Formula; Space group; Case; Functional; Remark; Result; measured
orthorhombic Li2ZnCl2Br2; #65; -; HSE06 hybrid DFT; -; elastic Debye temperature 225.1 K; -
trigonal BeZnS2; #156; uniaxial strain ε = -2% along [1-100]; MACE-MPA-0 (machine-learned potential); -; volume 17 Å³/atom; -
tetragonal Pt2AuZn3; #123; -; HSE06 hybrid DFT; -; formation energy -0.6 eV/atom; -
orthorhombic Al3P2As; #44; -; DFT (PBEsol); -; static dielectric constant 11; -
triclinic Cd2Si3GeO10; #2; -; MACE-MPA-0 (machine-learned potential); -; lowest optical phonon at the zone centre (negative if imaginary) 71.21 cm⁻¹; -
rhombohedral Ag2PbSnCl6; #146; -; r²SCAN+SOC; -; mean electron effective mass 1.98 m_e; -
tetragonal HfCuGa5; #123; -; DFT (PBEsol); -; "lowest optical phonon at the zone centre (negative if imaginary) 76.83 cm⁻¹; resistivity from phonons at 300 K (in the basal plane) 23.11 μΩ cm; resistivity from phonons at 300 K (along c) 25.06 μΩ cm; electron-phonon coupling constant λ 0.731; electrons' mean free path at 300 K 5.053 nm"; -
monoclinic Mg2Cd2Zn2SO5; #5; -; r2SCAN meta-GGA; doubtful; static dielectric constant 9; -
monoclinic La4O2TeS3; #8; -; r²SCAN+D3(BJ); -; hole mass (harmonic mean over directions) 0.592 m_e; -
MgHgS2; P-4m2; -; DFT (PBEsol); -; bulk modulus 59 GPa; -
tetragonal ScCo2BSi; #107; -; PBEsol+DMFT; -; "largest lasting moment of a d shell in the paramagnet 0.077 μB; largest instantaneous moment of a d shell 1.388 μB; mass enhancement of the quasiparticles 1.173"; -
D022 VNi3; #139; uniaxial strain ε = -0.8% along [001]; BLYP; -; volume 12 Å³/atom; unstrained VNi3 (I4/mmm): volume = 11.14 Å³/atom (diffraction)
rhombohedral In3AlSb4; #160; -; DFT (PBEsol); -; volume 33 Å³/atom; -
monoclinic Ti2SSe3; #6; -; rVV10; -; lowest optical phonon at the zone centre (negative if imaginary) -73.28 cm⁻¹; -
cubic VFeSb; #216; [001] axis strained by +1.5%, remaining dimensions unchanged; GW (G0W0 from PBEsol); -; calculated band gap 0.4 eV; -
tetragonal InGa2AlP4; #82; -; HSE06 hybrid DFT; -; calculated band gap 2.3 eV; -
tetragonal Sc2TiZnN; #123; -; DFT-LDA; doubtful: it includes the strain energy of another functional's geometry; formation energy -1.1 eV/atom; -
orthorhombic ScRhPtAu; #47; -; SCAN; -; "density of states within about 0.2 eV of the Fermi level 0.761 states/eV per atom; mean Fermi velocity 3.385 10⁵ m/s"; -
orthorhombic Ti6Nb3NiPd2; #65; shear strain of +3.38% between the [100] and [001] directions; r²SCAN+rVV10; -; calculated band gap 0.0 eV; -
triclinic Mg2Ag2Ga2SeS5; #1; -; PET-OMat-S (machine-learned potential); -; bulk modulus 54 GPa; -
orthorhombic La2PtGe; #38; -; PET-OMat-S (machine-learned potential); -; "shear modulus (Hill average) 21.76 GPa; Young's modulus (Hill average) 59.00 GPa; Poisson's ratio (Hill average) 0.355; longitudinal speed of sound in a polycrystal 3.377 km/s; transverse speed of sound in a polycrystal 1.599 km/s; elastic Debye temperature 179.4 K"; -
cubic Rh3Au; #221; -; RPA@PBEsol; doubtful: it includes the strain energy of another functional's geometry; energy of mixing from Au and Rh in the Fm-3m structure 221.4 meV/atom; -
monoclinic Zn5S3Te2; #5; uniaxial strain ε = -3% along [010]; r2SCAN meta-GGA; without LO-TO splitting; highest zone-center phonon frequency 311 cm-1; -
tetragonal VGa3; #139; -; r2SCAN meta-GGA; -; formation energy -0.2 eV/atom; -